Simulation summary

Se1 Zn1, -2.4% uniaxial strain along [110]; Stillinger-Weber (force field); atomic volume: 22.6 Å³ per atom; vs measured: unstrained Se1 Zn1 (F-43m): volume 22.76 Å³/atom (diffraction)